Compound; Space group; Case; Functional; Remark; Highest zone-center phonon [cm-1]; experiment
AuZnGe (gold zinc germanide); F-43m; -; DFT-HSE06; without LO-TO splitting; 152; -
Zn2HgAsI3; Pm; +0.8% biaxial strain in the (010) plane; DFT-HSE06; without LO-TO splitting; 252; -
CaCu2P4 (calcium copper phosphide); I4/mmm; -; SevenNet-0 (machine-learned potential); without LO-TO splitting; 417; -
Sc3BiSeTe5; Cm; -1% biaxial strain in the (100) plane; rVV10; without LO-TO splitting; 247; -
intermetallic WRu2Ni; P4/mmm; on the lattice of NbRu2Ni; DFT-r2SCAN; without LO-TO splitting; 220; -
CaPb3Ga4O10 (calcium lead gallium oxide); P1; -; DFT-r2SCAN; without LO-TO splitting; 783; -
BaZnGeSi2; I-4m2; -; DFT-PBEsol; without LO-TO splitting; 374; -
GeS2; Fdd2; -1.6% uniaxial strain along [010]; DFT-PBEsol; without LO-TO splitting; 428; -
intermetallic LiTiIrSn; F-43m; -; DFT-PBEsol; without LO-TO splitting; 407; -
K2ZnTe2 (potassium zinc telluride); Ibam; -; DFT-PBEsol; without LO-TO splitting; 189; -
Ni2B (nickel boride); I4/mcm; +1.2% uniaxial strain along [001]; DFT-PBEsol; without LO-TO splitting; 500; -
Li3Ga; Fm-3m; -3.6% biaxial strain in the (110) plane; DFT-HSE06; without LO-TO splitting; 435; -
GaAlAsN; Pmc21; -; PET-OMAD-S (machine-learned potential); without LO-TO splitting; 542; -
InBiO4 (indium bismuth oxide); Cmcm; -; DFT-r2SCAN; without LO-TO splitting; 674; -
Na3CuCl4 (sodium copper chloride); I-42m; -; DFT-PBEsol; without LO-TO splitting; 229; -
ordered Sn0.3Si0.7; I-4m2; -1.5% uniaxial strain along [110]; DFT-r2SCAN; without LO-TO splitting; 470; -
rutile GeO2; -; +3% shear strain between [001] and [110]; DFT-PBEsol; without LO-TO splitting; 818; unstrained GeO2 (rutile-type, P42/mnm): highest zone-centre phonon = 873 cm⁻¹ (300 K, micro-Raman spectroscopy)
intermetallic Ba2IrCu; R3m; +1.5% biaxial strain in the (0001) plane; PET-OMAD-S (machine-learned potential); without LO-TO splitting; 175; -
Y5In; P4/mmm; -; DFT-r2SCAN; without LO-TO splitting; 145; -
KMgBiCl6 (potassium magnesium bismuth chloride); P312; -; DFT-r2SCAN; without LO-TO splitting; 278; -
wurtzite SiGe; P63mc; -; GFN1-xTB (tight binding); without LO-TO splitting; 333; Si0.5Ge0.5 (diamond-type random alloy, Fd-3m): highest zone-centre phonon = 490 cm⁻¹ (film, 300 K, Raman scattering)
Ga3Al2As3P2; Cm; +1.5% shear strain between [001] and [010]; DFT-PBEsol; without LO-TO splitting; 426; -
Y2Cu2GeSn; P-6m2; on the lattice of La2Cu2GeSn; SevenNet-l3i5 (machine-learned potential); without LO-TO splitting; 190; -
tetragonal SiS2; I-42d; -; DFT (LDA); without LO-TO splitting; 545; SiS2 (bulk chain structure of edge-sharing tetrahedra, Ibam): highest zone-centre phonon = 630 cm⁻¹ (Raman)